Measurements on TiO2 (P42/mnm) find a volume of 10.39 Å³/atom (300 K, diffraction).
Q: What does PBE give for TiO2 (P3221)?
A: The mean atomic volume is 20.1 Å³/atom.

Experiment gives As2CaMg2 (P-3m1) a volume of 23.26 Å³/atom (diffraction).
Task: estimate the PET-MAD-S 1.6 (machine-learned potential) result for As2CaMg2 (C2/m).
Answer: mean atomic volume 23.3 Å³/atom